Simulation summary

formula; space group; expt.; theory; remark; result
copper zinc oxide (Cu2ZnO3); #59; -; r²SCAN; -; "bandgap pressure coefficient αP -0.5 meV/GPa; calculated band gap volume deformation potential 0.04 eV; calculated direct band gap deformation potential ∂Eg,dir/∂ln V 0.19 eV; volume dependence of the magnetic moment, ∂ln m/∂ln V 0.41; bulk modulus 84.5 GPa"
Pb6LaO7Br; #63; -; r²SCAN+rVV10; -; "bandgap pressure coefficient αP -69.4 meV/GPa; calculated band gap volume deformation potential 1.93 eV; calculated direct band gap deformation potential ∂Eg,dir/∂ln V 1.61 eV; bulk modulus 27.8 GPa"
potassium sodium thallium oxide (K2NaTlO3); #14; -; r²SCAN; -; "bandgap pressure coefficient αP 28.8 meV/GPa; calculated band gap volume deformation potential -1.11 eV; calculated direct band gap deformation potential ∂Eg,dir/∂ln V -1.11 eV; bulk modulus 38.5 GPa"
C2H6CdCl2N10; #14; -; r²SCAN+rVV10; -; "bandgap pressure coefficient αP -133 meV/GPa; calculated band gap volume deformation potential 2.62 eV; calculated direct band gap deformation potential ∂Eg,dir/∂ln V 2.05 eV; bulk modulus 19.6 GPa"
MgCN2; Pnma; -; r²SCAN; -; "bandgap pressure coefficient αP 2.8 meV/GPa; calculated band gap volume deformation potential -0.25 eV; calculated direct band gap deformation potential ∂Eg,dir/∂ln V -0.16 eV; bulk modulus 89.3 GPa"
monoclinic ErNbO4; -; -; r²SCAN; 4f levels left out; "bandgap pressure coefficient αP -3.1 meV/GPa; calculated band gap volume deformation potential 0.50 eV; bulk modulus 159 GPa"
ReCO4N3H6; P-1; -; r²SCAN+rVV10; -; "bandgap pressure coefficient αP -133 meV/GPa; calculated band gap volume deformation potential 2.52 eV; calculated direct band gap deformation potential ∂Eg,dir/∂ln V 2.48 eV; bulk modulus 19.0 GPa"
BaB2O4; R3c; bulk modulus = 60.6 GPa (β); r²SCAN; -; "bandgap pressure coefficient αP 85.1 meV/GPa; calculated band gap volume deformation potential -4.09 eV; calculated direct band gap deformation potential ∂Eg,dir/∂ln V -4.38 eV; bulk modulus 48.1 GPa"
half-Heusler LiZnAs; #216; -; r²SCAN; -; "bandgap pressure coefficient αP 86.9 meV/GPa; calculated band gap volume deformation potential -5.31 eV; calculated direct band gap deformation potential ∂Eg,dir/∂ln V -5.31 eV; bulk modulus 61.1 GPa"
SnAs4Se7; P-3m1; -; r²SCAN+rVV10; -; "bandgap pressure coefficient αP 33.8 meV/GPa; calculated band gap volume deformation potential -1.22 eV; calculated direct band gap deformation potential ∂Eg,dir/∂ln V 3.37 eV; bulk modulus 36.2 GPa"
Rb2TeBr2Cl4; I4/m; -; r²SCAN+rVV10; -; "bandgap pressure coefficient αP -144 meV/GPa; calculated band gap volume deformation potential 2.31 eV; calculated direct band gap deformation potential ∂Eg,dir/∂ln V 1.19 eV; bulk modulus 16.1 GPa"
CsAg(NO3)2; #12; -; r²SCAN; -; "bandgap pressure coefficient αP 5.5 meV/GPa; calculated band gap volume deformation potential -0.11 eV; calculated direct band gap deformation potential ∂Eg,dir/∂ln V -0.08 eV; bulk modulus 20.6 GPa"
K2SbB3O8; #14; -; r²SCAN; -; "bandgap pressure coefficient αP 69.4 meV/GPa; calculated band gap volume deformation potential -3.71 eV; calculated direct band gap deformation potential ∂Eg,dir/∂ln V -3.06 eV; bulk modulus 53.5 GPa"
silver chromium titanium selenide (Ag2Cr2TiSe6); #162; -; r²SCAN; -; "bandgap pressure coefficient αP -29.8 meV/GPa; calculated band gap volume deformation potential 1.90 eV; volume dependence of the magnetic moment, ∂ln m/∂ln V 0.33; bulk modulus 63.8 GPa"
BaAg2GeSe3S; #8; -; r²SCAN+rVV10; -; "bandgap pressure coefficient αP -19.5 meV/GPa; calculated band gap volume deformation potential 0.86 eV; calculated direct band gap deformation potential ∂Eg,dir/∂ln V 3.09 eV; bulk modulus 44.2 GPa"
KYbSiS4; #4; -; r²SCAN; -; "bandgap pressure coefficient αP -35.7 meV/GPa; calculated band gap volume deformation potential 0.90 eV; calculated direct band gap deformation potential ∂Eg,dir/∂ln V 0.85 eV; volume dependence of the magnetic moment, ∂ln m/∂ln V 0.04; bulk modulus 25.2 GPa"
C7H5KO5S; P-1; -; r²SCAN+rVV10; -; "bandgap pressure coefficient αP -66.3 meV/GPa; calculated band gap volume deformation potential 1.00 eV; calculated direct band gap deformation potential ∂Eg,dir/∂ln V 0.14 eV; bulk modulus 15.1 GPa"
cubic double perovskite Sr2CdWO6; #225; -; r²SCAN; -; "bandgap pressure coefficient αP -16.3 meV/GPa; calculated band gap volume deformation potential 2.30 eV; calculated direct band gap deformation potential ∂Eg,dir/∂ln V 2.00 eV; bulk modulus 141 GPa"
calcium copper oxide (Ca3Cu2O5); #71; -; r²SCAN; -; "bandgap pressure coefficient αP -0.5 meV/GPa; calculated band gap volume deformation potential 0.07 eV; calculated direct band gap deformation potential ∂Eg,dir/∂ln V -0.13 eV; volume dependence of the magnetic moment, ∂ln m/∂ln V 0.22; bulk modulus 123 GPa"
AgSb(PO4)2; P-3; -; r²SCAN; -; "bandgap pressure coefficient αP -31.4 meV/GPa; calculated band gap volume deformation potential 1.07 eV; calculated direct band gap deformation potential ∂Eg,dir/∂ln V 1.07 eV; bulk modulus 33.9 GPa"
wolframite-type MgWO4; P2/c; pressure slope of the gap = 13 meV/GPa (wolframite, single crystal, direct gap, approximate slope, up to 10 GPa, optical absorption), bulk modulus = 144 GPa (single crystal, high-pressure single-crystal diffraction of Macavei and Schulz); r²SCAN; -; "bandgap pressure coefficient αP 6.6 meV/GPa; calculated band gap volume deformation potential -0.98 eV; calculated direct band gap deformation potential ∂Eg,dir/∂ln V -1.23 eV; bulk modulus 149 GPa"
scandium niobium sulfide (ScNb3S6); #182; -; r²SCAN; -; "bandgap pressure coefficient αP -3.7 meV/GPa; calculated band gap volume deformation potential 0.34 eV; calculated direct band gap deformation potential ∂Eg,dir/∂ln V -1.64 eV; bulk modulus 92.7 GPa"
TiFeCoAl; F-43m; -; r²SCAN; -; "bandgap pressure coefficient αP 3.1 meV/GPa; calculated band gap volume deformation potential -0.64 eV; calculated direct band gap deformation potential ∂Eg,dir/∂ln V -0.67 eV; bulk modulus 207 GPa"
Ca3PCl3; #221; -; r²SCAN+rVV10; -; "bandgap pressure coefficient αP -51.2 meV/GPa; calculated band gap volume deformation potential 2.33 eV; calculated direct band gap deformation potential ∂Eg,dir/∂ln V 2.33 eV; bulk modulus 45.5 GPa"